Calculated properties

Task: estimate the r2SCAN+U result for monoclinic Cu3In2CmO6 (C2/m, No. 12).
Answer: shear modulus μ 32 GPa and E-modulus 90 GPa

Task: estimate the r²SCAN result for the (100) face of cubic Au-Be compound AuBe2 (Fd-3m, No. 227).
Answer: surface energy γ 1.59 J/m2

Task: estimate the r²SCAN result for Al3S4 (Fd-3m).
Answer: cell volume per atom 18.0 Å^3/atom

Q: What does r²SCAN give for tetragonal KNbSi2O7 (P4bm, No. 100)?
A: The shear modulus μ is 59 GPa and the E-modulus is 150 GPa.

Q: What does r²SCAN give for orthorhombic inverse perovskite Ca3SiO (Pnma, No. 62)?
A: The ρ is 2.63 g/cm³, the energy above the lowest-energy combination of other phases is -26 meV/atom and the cohesive energy is 4.40 eV atom⁻¹.

Task: estimate the r²SCAN result for tetragonal Sc-Ga-Al compound ScGa2Al (P4/mmm, No. 123) (spin-orbit: if heavy).
Answer: phonon-limited resistivity at room temperature along the most conductive direction (r2SCAN, with any spin-orbit correction) 10.49 micro-ohm cm, r2SCAN electrical resistivity anisotropy ratio (max/min, including any SOC correction) 1.02, electrical resistivity due to phonon scattering at 77 K in the Ziman approximation, using r2SCAN with any correction for spin-orbit interaction 1.36 micro-ohm cm, d ln ρe-ph/dT at room temperature (r2SCAN, SOC-corrected where applicable) 0.376 % per K, electron transport relaxation time τtr at room temperature (Drude model, r2SCAN, incl. any SOC correction) 11.1 fs and r2SCAN plasma energy including any spin-orbit correction 6.47 eV

Q: What does r2SCAN+rVV10 give for the (0001) face of rhombohedral thallium lanthanum selenide TlLaSe2 (R-3m, No. 166) (differently terminated) (remark: may be polar)?
A: The surface energy γ is 0.80 J/m2.

Task: estimate the r²SCAN result for tetragonal SnGeSe4 (P4_122, No. 91).
Answer: magnetic moment 0.00 μ_B/atom

Task: estimate the r2SCAN+rVV10 result for monoclinic ZnIn3As3Te (Cm, No. 8).
Answer: cell volume per atom 28.1 Å^3/atom

Task: estimate the r²SCAN result for PdSb (I4/m) (no spin).
Answer: formation energy from the elements -0.23 eV atom⁻¹

Task: estimate the r²SCAN result for orthorhombic LiInGaAsS2 (Imm2, No. 44).
Answer: formation energy from the elements -0.86 eV atom⁻¹

Q: What does r²SCAN give for cubic magnesium silver antimonide (F-43m, No. 216)?
A: The ρ(300 K) for 8 nm × 8 nm wire from r2SCAN is 82.3 micro-ohm cm.

Q: What does r²SCAN give for KGeTaO5 (Pna21)?
A: The computed energy band gap is 4.56 eV.

In the lab, GaP (F-43m) shows a surface energy of 2.6 J/m² (single crystal, (100) face, indentation bend fracture).
Q: What does r²SCAN give for the (301) face of tetragonal gallium phosphide (P4_2/mnm, No. 136)?
A: The surface energy γ is 0.73 J/m2.

Q: What does r²SCAN give for rhombohedral Lu3Al(TeO6)(BO3)2 (R3, No. 146) (temperature: 300)?
A: The r2SCAN-BTE phonon thermal conductivity at room temperature, maximised over all directions is 7.65 W m-1 K-1, the r2SCAN-BTE orientationally averaged lattice thermal conductivity at room temperature in the isotopically pure limit is 7.36 W m-1 K-1, the 4-phonon to total scattering rate ratio for heat-carrying modes (phonon BTE, r2SCAN, 300 K) is 3.7 %, the r2SCAN BTE mean free path Λ50 at 50% thermal conductivity accumulation at room temperature is 61.6 nm, the r2SCAN-BTE κl ∥ a at room temperature is 7.65 W m-1 K-1 and the b-axis κl at room temperature obtained by solving the BTE with the r²SCAN functional is 7.65 W m-1 K-1.

As measured, MgAl2O4 (Fd-3m) has a density of 3.55 g/cm³ (spinel) and a cohesive energy of 6.101 eV per atom.
Q: What does r²SCAN give for normal spinel magnesium aluminate?
A: The ρ is 3.58 g/cm³, the energy above the lowest-energy combination of other phases is -41 meV/atom and the cohesive energy is 6.15 eV atom⁻¹.

Q: What does r2SCAN+rVV10 give for the (112) face of tetragonal lithium silver bismuth antimonide Li4Ag2BiSb (P-4m2, No. 115)?
A: The surface energy γ is 0.63 J/m2.

Experimentally, Pt2Ga (Pmma) has a volume of 14.74 Å³/atom (diffraction).
Task: estimate the r²SCAN result for cubic Pt-Ga compound Pt2Ga (Fm-3m, No. 225).
Answer: cell volume per atom 16.5 Å^3/atom

Q: What does Boltzmann equation in r2SCAN+U give for Ba3Cu26O16 (C222) (temperature: 300)?
A: The average phonon linewidth-to-frequency ratio at room temperature from the Boltzmann transport equation with r2SCAN+U is 3.31 % and the relative contribution of phonon coherences to the lattice thermal conductivity at room temperature (BTE, r2SCAN+U) is 43.72 %.

Task: estimate the HSE result for trigonal GaGe4As (P3m1, No. 156).
Answer: computed energy band gap 0.93 eV

Q: What does r²SCAN give for hexagonal hafnium titanium nitride HfTiN2 (P6_3/mmc, No. 194)?
A: The cell volume per atom is 10.7 Å^3/atom.

Task: estimate the an optimally tuned hybrid (PBE-based, with a spin-orbit correction) result for CaSnO3 (Pnma).
Answer: computed Eg,dir − Eg,fund (OT hybrid functional) 0.09 eV

Task: estimate the HSEsol result for monoclinic Na2In2Sb7As (P2_1/m, No. 11).
Answer: formation energy from the elements -0.20 eV atom⁻¹

Q: What does vdW-DF-cx give for rhombohedral molybdenum rhenium nitride Mo2Re2N (R-3m, No. 166)?
A: The formation energy from the elements is -0.21 eV atom⁻¹.